[DD-r2SCANH] Bi₄O₇ [P1̄], (100) plane strained biaxially by +3%: theoretical smallest valence-to-conduction band gap at the same k-point = 2.866 eV [experiment: unstrained Bi4O7 (P-1): band gap = 1.89 eV (optical gap quoted from earlier work)]
[SCAN0] Zn₂CdTe₃ [P3m1]: theoretical smallest valence-to-conduction band gap at the same k-point = 2.575 eV
[HSE06 hybrid DFT] K2NiF4-type Ca2SiO4 [I4/mmm], -1% biaxial strain in the (100) plane: theoretical smallest valence-to-conduction band gap at the same k-point = 6.974 eV, ΔE vs. the undeformed cell = 2.278 meV/atom, average in-plane stress (tensile positive) = -3.518 GPa
[r2SCAN meta-GGA] CsC₂O₂ [C2/m], [010] axis strained uniaxially by -1.2%: theoretical smallest valence-to-conduction band gap at the same k-point = 3.131 eV
[r2SCAN meta-GGA] ordered Sc₀.₂₅Ga₀.₂₅Al₀.₅N [Pmm2], +4.5% equibiaxial strain in (001), other strain components zero: theoretical smallest valence-to-conduction band gap at the same k-point = 3.108 eV
[DFT-LDA] ZnMg₂As₂ [P3m1], (0001) plane strained biaxially by -1.5%: theoretical smallest valence-to-conduction band gap at the same k-point = 0.665 eV
[optB88-vdW] SbInF₆ [R3̄]: theoretical smallest valence-to-conduction band gap at the same k-point = 3.618 eV
[DFT-LDA] AlGa₄In₂P₇ [Imm2], [100] axis strained uniaxially by +2%: theoretical smallest valence-to-conduction band gap at the same k-point = 0.992 eV